First-principles data

HSE06 hybrid DFT gives LiLu2NbO6 [P21] a mean atomic volume of 12.1 Å^3/atom. r2SCAN+U predicts that copper iron oxide (CuFe7O12) [C2] has a mean atomic volume of 10.8 Å^3/atom. r2SCANh predicts that cupric chromate (CuCrO4) [Cmcm] has a mean atomic volume of 11.7 Å^3/atom. r2SCAN+rVV10 gives Rb2Zn3TeS3 [Cc] a mean atomic volume of 25.8 Å^3/atom. r2SCAN+U predicts that lanthanum nickel rhodium oxide (La2NiRhO6) [P21/c] has a mean atomic volume of 12.3 Å^3/atom. r2SCAN+rVV10 predicts that yttrium tribromide (YBr3) [R-3] has a mean atomic volume of 34.2 Å^3/atom. r2SCAN+rVV10 predicts that sodium magnesium tin selenide (Na2MgSnSe4) [P2/c] has a mean atomic volume of 23.1 Å^3/atom. r2SCAN meta-GGA predicts that TlLaOSe [P21/m] has a mean atomic volume of 26.6 Å^3/atom. r2SCAN meta-GGA predicts that Ca4Ag3Ge [Pmn21] has a mean atomic volume of 26.2 Å^3/atom. r2SCAN+rVV10 predicts that Na3Ni5O10Br2 [Cm] has a mean atomic volume of 13.8 Å^3/atom. DFT (PBE) gives Rh3Zn [Pm-3m] a mean atomic volume of 14.0 Å^3/atom. DFT (PBE) gives sodium zinc phosphide (NaZnP) [P63/mmc] a mean atomic volume of 20.6 Å^3/atom. DFT (PBE) gives perchlorate of potash (KClO4) [F-43m] a mean atomic volume of 35.2 Å^3/atom. When KClO4 (Pnma) is measured, the volume is 14.80 Å³/atom (120 K, diffraction). r2SCAN meta-GGA predicts that lanthanum rhodium antimonide (LaRhSb) [Pnma] has a mean atomic volume of 23.5 Å^3/atom. DFT (PBE) gives cobalt iron oxide (CoFeO3) [R3c] a mean atomic volume of 9.3 Å^3/atom. DFT (PBE) gives lutetium iridium boride (LuIr3B2) [P6/mmm] a mean atomic volume of 13.4 Å^3/atom. r2SCAN meta-GGA gives WCo [P4/mmm] a mean atomic volume of 13.2 Å^3/atom. r2SCAN meta-GGA predicts that Sr12(O2)13 [P-1] has a mean atomic volume of 14.7 Å^3/atom. r2SCAN meta-GGA gives nickel zinc gallium phosphide (Ni4ZnGaP2) [Pm] (no spin) a mean atomic volume of 12.3 Å^3/atom. r2SCAN+rVV10 gives potassium aluminum sulfide (KAlS2) [I4/mcm] a mean atomic volume of 22.5 Å^3/atom. r2SCAN+U gives CrGeO4 [Cm] a mean atomic volume of 9.4 Å^3/atom. r2SCAN meta-GGA predicts that Y2Co3Ga [R-3m] (no spin) has a mean atomic volume of 15.6 Å^3/atom. r2SCAN+D4 predicts that lanthanum trihydroxide (La(OH)3) [Imm2] has a mean atomic volume of 10.2 Å^3/atom. r2SCAN+rVV10 gives rubidium tungsten iodide (Rb3W2I9) [R3m] a mean atomic volume of 38.7 Å^3/atom. r2SCAN+rVV10 gives silver mercury tin sulfide (Ag2HgSnS4) [P-42c] a mean atomic volume of 24.3 Å^3/atom. r2SCAN meta-GGA gives BaLaMnO4 [I4mm] a mean atomic volume of 14.5 Å^3/atom. r2SCAN meta-GGA gives YbUTa3Ge4 [P21] a mean atomic volume of 18.6 Å^3/atom. DFT (PBEsol) predicts that lithium zinc vanadium nitride (Li3Zn2VN4) [C2] has a mean atomic volume of 9.9 Å^3/atom. r2SCAN+U predicts that lanthanum cobaltate (LaCoO3) [R-3c] has a mean atomic volume of 11.5 Å^3/atom. When LaCoO3 (Pm-3m) is measured, the volume is 11.15 Å³/atom (diffraction). DFT (PBE) predicts that HfTi2Ni9 [R-3m] has a mean atomic volume of 12.2 Å^3/atom. DFT (PBE) predicts that LuSI [P42/mmc] has a mean atomic volume of 32.1 Å^3/atom. r2SCAN+rVV10 gives SiCCl2F6 [P21] a mean atomic volume of 16.7 Å^3/atom.